Within HSE06, TlSrHfTaO₆ (space group P4/nmm, tetragonal) (temperature: 300) is found to have a largest eigenvalue of the HSE06 κ_l tensor at 300 K of 4.31 W m-1 K-1, a directionally averaged lattice thermal conductivity κ_L of the isotopically pure crystal at 300 K from the HSE06 phonon BTE of 3.91 W m-1 K-1, a fraction of the scattering of heat-carrying phonons arising from four-phonon (4ph) processes in an HSE06 Boltzmann transport calculation at 300 K of 16.3 %, a thermal-conductivity-weighted median phonon mean free path at 300 K from HSE06 BTE calculations of 5.0 nm, a BTE-calculated a-axis lattice thermal conductivity κ_L at T = 300 K at the HSE06 level of 4.31 W m-1 K-1 and a κ_ph,b (300 K, HSE06 BTE) of 4.31 W m-1 K-1.
Within r2SCAN, PtTiO₄ (space group Cmmm, orthorhombic) is found to have a rigidity modulus of 91 GPa and a modulus of elasticity in tension of 245 GPa.
IrTe2 (space group P-3m1) was studied in r²SCAN+rVV10, where its calculated band gap E_g equals 0.00 eV. When IrTe2 (C2/m) is measured, the band gap is 0 eV (a metal, no gap).
TaNi₂B₂ (space group I4/mmm, tetragonal) (spin-orbit: if heavy) was studied in Eliashberg theory (on r²SCAN's linear response, with PBEsol's spin-orbit correction), where its superconducting critical temperature T_c (isotropic Migdal–Eliashberg, r2SCAN, with any spin–orbit coupling correction) equals 0.0 K, its anisotropic Eliashberg Tc with the r2SCAN functional (incl. SOC correction, if any) equals 0.1 K, its r2SCAN electron-phonon coupling constant λ including any spin-orbit correction equals 0.31, its logarithmic moment ω_log of the Eliashberg spectral function at the r2SCAN level, after any spin-orbit correction equals 27.0 meV, its electronic heat capacity coefficient calculated with r2SCAN, after any correction for spin-orbit interaction equals 7.34 mJ/(mol K²) and its λ_ep⟨(ħω)²⟩ in r²SCAN, including any correction for spin–orbit coupling equals 461 meV².
Within r2SCAN, Ca2NiN2 (space group I4/mmm) is found to have a site magnetic moment (max.) of 1.09 μB, a magnetization of 0.00 T and an energy gain of the FM state over the most stable alternative spin configuration of -61 meV per magnetic atom.
Within r2SCAN, HgBe₄TeSe₃ (space group R3m, rhombohedral) (temperature: 300) is found to have a r2SCAN Boltzmann-transport lattice thermal conductivity κ_l along the best-conducting direction at 300 K of 17.71 W m-1 K-1, an average lattice thermal conductivity κ_L at 300 K without isotope scattering (Boltzmann transport equation, r2SCAN) of 15.90 W m-1 K-1, a four-phonon contribution to the total scattering rate of heat-carrying phonons at 300 K (BTE, r2SCAN) of 12.1 %, a Λ_50 at 300 K (phonon BTE, r2SCAN) of 38.8 nm, a lattice thermal conductivity κ_a at 300 K from r2SCAN BTE calculations of 17.71 W m-1 K-1 and a lattice thermal conductivity along the b axis at 300 K (BTE, r2SCAN) of 17.71 W m-1 K-1.
Within r²SCAN+U, Tl₂Ni₂O₇ (space group Fd-3m, cubic) (temperature: 300) is found to have a phonon thermal conductivity in the c direction at 300 K from the BTE with r2SCAN+U force constants of 5.70 W m-1 K-1.
Bi4W2O11Te (space group P2/c) was studied in r²SCANh, where its enthalpy of formation equals -1.66 eV per atom.
Ba3Al2Sb4 (space group Pnnm) (temperature: 900, bands: hse06, carriers: holes, doping: 19) was studied in AMSET without the carriers' screening of phonons (r²SCAN's bands fitted to HSE06's, with spin-orbit coupling), where its μ_p at 900 K from AMSET equals 15 cm²/(V s), its AMSET-calculated p-type mobility at 900 K along the axis with the second-highest mobility equals 8 cm²/(V s), its fraction of hole scattering due to polar phonons in the pure crystal at 900 K equals 92 %, its Fröhlich scattering rate for holes in the pristine material at 900 K equals 211.0 per ps, its hole mobility at p = 10¹⁹ cm⁻³ and 900 K (AMSET) equals 14 cm²/(V s) and its AMSET electrical conductivity at 900 K for a hole concentration of 10¹⁹ cm⁻³ equals 23 S/cm.
Within PBEsol, the (112) surface of TiNbRu4Ga2 (space group P4/mmm) is found to have a workfunction of 4.58 eV.
langasite Ba₃Fe₃NbSi₂O₁₄ was studied in r²SCAN+U, where its compression modulus equals 91 GPa.
Within r²SCAN+U, Ba₆Sr₄Mg₂Ga₂OsTa₂W₃O₃₀ (space group P3m1, trigonal) (remark: without LO-TO splitting) is found to have a maximum zone-center phonon frequency (no LO-TO splitting) of 862 1/cm.